Calculated properties

Formula	Space group	Case	Method	Result	observed
cesium lutetium sulfide (CsLuS2)	#166	-	r2SCAN meta-GGA	lattice constant a 4.004 Å; lattice constant c 24.12 Å; density 5.533 g/cm³; mean distance to the nearest neighbour 2.908 Å; mean distance from S to its 3 nearest neighbours 2.722 Å	a = 3.98, c = 23.91 Å
scandium tantalum niobium oxide (Sc2TaNbO8)	#65	1:1 superlattice	DFT (PBE)	volume 12.2 Å³/atom	-